First-principles data

Formula	Symmetry	Case	lab value	Theory	Workfunction [eV]
(11-20)-oriented HfTa surface	R-3m, rhombohedral	7.6 Å film	-	r2SCAN meta-GGA	3.39
RuNi2Si6	Immm	(110) surface, 6.3 Å film	-	GGA-PBE	4.99
Cu	-	(111) film, about 10 Å thick, with Ni for the outermost Cu	-	GGA-PBEsol	5.30
vanadium diselenide	P-3m1, trigonal	atomically thin sheet, 5 layers	VSe2 (P-3m1): work function = 5 eV (film, 1 layer, 300 K, synchrotron photoemission)	r2SCAN+D3(BJ)	5.17